Computed values

La2VNiO6 (space group R-3); PET-OMat-S (machine-learned potential) (remark: not the ground state); V/N 12.2 Å³ per atom
Ba₂ScNbO₆ (space group No. 38), -3% biaxial strain in the (010) plane; PBEsol; V/N 13.3 Å³ per atom
cesium uranyl bromide (Cs₂UO₂Br₄) (space group No. 12); PBEsol; V/N 32.1 Å³ per atom [experiment: Cs2UO2Br4 (P21/c): volume 33.03 Å³/atom (100 K, diffraction)]
WMo₂Ru₂ (space group No. 107); PET-OMat-S (machine-learned potential); V/N 15.4 Å³ per atom
calcium metavanadate (CaV₂O₆) (space group No. 12), +2.4% biaxial strain in the (001) plane; PBEsol; V/N 15.0 Å³ per atom
Fe₂Pd₂Ni₅ (space group No. 12), +3% biaxial strain in the (010) plane; SevenNet-l3i5 (machine-learned potential); V/N 12.4 Å³ per atom
Cu₂GeSe₂Te (space group No. 44); PBEsol; V/N 22.7 Å³ per atom
UWB₄ (space group No. 65), +2% biaxial strain in the (001) plane; r2SCAN (remark: doubtful); V/N 10.9 Å³ per atom
AlH3 (space group R-3c), at 5 GPa; PBEsol; V/N 7.2 Å³ per atom [experiment: AlH3 (Pnnm) at ambient pressure: volume 9.52 Å³/atom (293 K, diffraction)]
CdSnZn₂Te₄ (space group No. 82), -0.75% biaxial strain in the (001) plane; HSE06; V/N 34.2 Å³ per atom
Pb2Y2ZnW2O12 (space group R-3); PBEsol; V/N 12.5 Å³ per atom
Rb₄K₈SbAsBi₂ (space group No. 44), at 2 GPa; PBEsol; V/N 38.7 Å³ per atom